Na₃NbSe₂Te₂ in #42
functional: r2SCAN
volume: 30 Å³/atom

RhCu7 in Fm-3m, -2% biaxial strain in the (001) plane
functional: HSE06
density of states within about 0.2 eV of the Fermi level: 0.303 states/eV per atom
energy relative to the unstrained cell: 3.721 meV/atom
mean in-plane stress, positive in tension: -2.911 GPa

Mg₂CdZnO₄ in #156, +1.2% biaxial strain in the (0001) plane
functional: r2SCAN
strain normal to the (0001) plane: -1.349 %

Zr₃TiSe₈ in #215
functional: WC
remark: doubtful: it includes the strain energy of another functional's geometry
energy of formation: -1.1 eV/atom

HfSTe in #216
functional: r2SCAN
remark: doubtful: so small a gap may close between the k-points
calculated band gap: 0.0 eV

yttrium platinum borocarbide in #139
functional: PET-OMat-S (machine-learned potential)
remark: without LO-TO splitting
top optical phonon: 1332 cm-1

TaTi₃C₂Ge₂ in #25
functional: r2SCAN
density of states within about 0.2 eV of the Fermi level: 0.528 states/eV per atom

carbon dioxide phase III, -2.4% uniaxial strain along [100]
functional: PBEsol+D3
volume: 13 Å³/atom
experiment: unstrained CO2 (Pa-3): volume 14.82 Å³/atom (150 K, diffraction)

wolframite-type magnesium wolframate in #13, +0.75% uniaxial strain along [100]
functional: PBEsol
lattice constant a: 4.724 Å
lattice constant b: 5.667 Å
lattice constant c: 4.924 Å
density: 6.857 g/cm³
mean distance to the nearest neighbour: 1.883 Å
shortest distance from W to its first shell of neighbours: 1.805 Å
experiment: MgWO4 (P2/c): a = 4.688 Å (single crystal, 293 K, single-crystal X-ray diffraction, on the paper's own axes); unstrained MgWO4 (P2/c): density 6.89 g/cm³

Ag₄SbBi in #216
functional: PBEsol
energy of formation: 0.1 eV/atom

HgGaC₄N₄S₄ in #82
functional: LAK
density of states within about 0.4 eV of the Fermi level: 0.194 states/eV per atom

Nb4Al in Fmmm, +1.5% uniaxial strain along [001], other dimensions held
functional: PET-OMAD-S (machine-learned potential)
energy relative to the unstrained cell: 2.383 meV/atom
uniaxial stress, positive in tension: 2.908 GPa

AgMnS₂ in #160
functional: PBEsol
net moment: 0.5 μB/atom

MnCo₄Al₂Cd in #47
functional: mBEEF
remark: doubtful: it includes the strain energy of another functional's geometry
energy of formation: -0.2 eV/atom

PbCdTe2 in R3m
functional: LDA
mean electron mass: 0.39 m_e

Mg₆Te₅Se in #12
functional: MACE-MPA-0 (machine-learned potential)
energy of formation: -0.9 eV/atom